With r2SCAN+rVV10, we obtain for Mo<sub>2</sub>S<sub>3</sub>Se (P3m1, No. 156) a calculated direct gap E<sub>g</sub>,dir of 1.333 eV.

Calculations on BaCaHfTiO<sub>6</sub> (I-4, No. 82) with HSE06 hybrid DFT yield a calculated direct gap E<sub>g</sub>,dir of 4.379 eV.

Calculations on Li<sub>2</sub>Co<sub>3</sub>NbO<sub>8</sub> (R-3m, No. 166) with HSE06 hybrid DFT yield a calculated direct gap E<sub>g</sub>,dir of 3.597 eV.

Calculations on Cd<sub>2</sub>SnSiN<sub>4</sub> (Pc, No. 7) (applied [010]–[001] shear of +4.5%) with HSE06@PBE yield a calculated direct gap E<sub>g</sub>,dir of 1.553 eV.

With DFT (PBE), we obtain for HfOS (F-43m, No. 216) a calculated direct gap E<sub>g</sub>,dir of 1.291 eV.

With HSE06@PBE, we obtain for BaSnP<sub>2</sub>O<sub>8</sub> (C2/m, No. 12) (+2.4% [001] uniaxial strain) a calculated direct gap E<sub>g</sub>,dir of 5.896 eV. In the lab, unstrained BaSnP2O8 (C2/m) shows an optical gap of 3.65 eV (UV absorption edge, UV-Vis absorption).

With GW (G0W0@PBE), we obtain for GaP (P-6m2) a calculated direct gap E<sub>g</sub>,dir of 1.736 eV. In experiments on GaP (F-43m), the smallest direct gap is 2.78 eV (E0 end point of the alloy series).

With DFT (PBEsol), we obtain for Ba<sub>2</sub>TiO<sub>4</sub> (I4/mmm, No. 139) (keeping the Ba<sub>2</sub>HfO<sub>4</sub> lattice) a calculated direct gap E<sub>g</sub>,dir of 1.884 eV.

With HSEsol, we obtain for SnSi2GeO8 (P2) a calculated direct gap E<sub>g</sub>,dir of 4.779 eV.

With HSE06 hybrid DFT, we obtain for ScZnAlO<sub>4</sub> (R3m, No. 160) ((0001)-plane biaxial strain: +1%) a calculated direct gap E<sub>g</sub>,dir of 5.085 eV.

With HSE06@PBE, we obtain for ZrGeO<sub>4</sub> (P-4m2, No. 115) (keeping the ZrHfO<sub>4</sub> lattice) a calculated direct gap E<sub>g</sub>,dir of 1.520 eV.

Calculations on B<sub>2</sub>NP (R3m, No. 160) ((0001)-plane biaxial strain: -2%) with B3LYP yield a calculated direct gap E<sub>g</sub>,dir of 2.925 eV.

Calculations on Cd<sub>4</sub>Sb<sub>6</sub>ICl (C2, No. 5) with HSE06 hybrid DFT yield a calculated direct gap E<sub>g</sub>,dir of 1.820 eV.

With DFT-LDA, we obtain for Sr<sub>4</sub>ICl<sub>7</sub> (Pm, No. 6) (keeping the Ba<sub>4</sub>ICl<sub>7</sub> lattice) a calculated direct gap E<sub>g</sub>,dir of 4.236 eV.

Calculations on GaAlN2 (P3m1) (at 20 GPa) with PBE+D3(BJ) yield a calculated direct gap E<sub>g</sub>,dir of 3.680 eV.

With r2SCANh, we obtain for ScAlN<sub>2</sub> (P4/mmm, No. 123) a calculated direct gap E<sub>g</sub>,dir of 1.807 eV.

With DFT (PBE), we obtain for Zr<sub>3</sub>SiO<sub>8</sub> (P-43m, No. 215) a calculated direct gap E<sub>g</sub>,dir of 4.050 eV.

With HSE06@PBE, we obtain for Ta<sub>2</sub>S<sub>5</sub> (Pmmn, No. 59) a calculated direct gap E<sub>g</sub>,dir of 2.067 eV.

Calculations on MoSSe (P-3m1, No. 164) with GW (G0W0@PBE) (remark: doubtful) yield a calculated direct gap E<sub>g</sub>,dir of 2.173 eV.

Calculations on GeSn<sub>3</sub>O<sub>4</sub> (P4mm, No. 99) (keeping the CdSn<sub>3</sub>O<sub>4</sub> lattice) with rev-vdW-DF2 yield a calculated direct gap E<sub>g</sub>,dir of 1.393 eV.

Calculations on Li<sub>2</sub>BiAsF<sub>12</sub> (P-1, No. 2) (-1% [001] uniaxial strain) with HSE06@PBE yield a calculated direct gap E<sub>g</sub>,dir of 4.933 eV.

Calculations on rock-salt SrTe (Fm-3m) with PBE+D3 yield a calculated direct gap E<sub>g</sub>,dir of 2.814 eV. Experiment gives it a smallest direct gap of 3.6 eV (optical spectroscopy).

Calculations on Na2Ca2AsSb (P4mm) with HSE06@PBE yield a calculated direct gap E<sub>g</sub>,dir of 1.623 eV.

With DFT (PBEsol), we obtain for HfSiO<sub>4</sub> (Cmmm, No. 65) a calculated direct gap E<sub>g</sub>,dir of 1.520 eV.

Calculations on AlBNP (P-6m2) (+1.5% shear strain between [1-100] and [11-20]) with HSE06@PBE yield a calculated direct gap E<sub>g</sub>,dir of 1.605 eV.

Calculations on tetragonal GeS<sub>2</sub> (I-42d, No. 122) (-1.5% equibiaxial strain in (110), other strain components zero) with r2SCAN meta-GGA yield a calculated direct gap E<sub>g</sub>,dir of 3.131 eV.

Calculations on PbGeO<sub>3</sub> (Cm, No. 8) (+2% [100] uniaxial strain) with DFT (PBEsol) (remark: doubtful: the gap is so narrow that the bands may be crossed or inverted) yield a calculated direct gap E<sub>g</sub>,dir of 0.691 eV.

With DFT (PBE), we obtain for Y<sub>6</sub>ScAlN<sub>8</sub> (C2/m, No. 12) ((001)-plane biaxial strain: -1%) (remark: doubtful: the gap is so narrow that the bands may be crossed or inverted) a calculated direct gap E<sub>g</sub>,dir of 0.468 eV.

With HSE06@PBE, we obtain for CaAl<sub>2</sub>HfO<sub>6</sub> (R32, No. 155) a calculated direct gap E<sub>g</sub>,dir of 5.823 eV.

With HSE06@PBE, we obtain for K<sub>2</sub>SeCl<sub>3</sub>I<sub>3</sub> (R3m, No. 160) (2 GPa) a calculated direct gap E<sub>g</sub>,dir of 1.892 eV.

Calculations on TiWO5 (Pm) (-3.6% uniaxial strain along [001]) with DFT (PBEsol) yield a calculated direct gap E<sub>g</sub>,dir of 1.467 eV.

Calculations on ZrSi<sub>3</sub>O<sub>8</sub> (P2/m, No. 10) with HSE06@PBE yield a calculated direct gap E<sub>g</sub>,dir of 3.272 eV.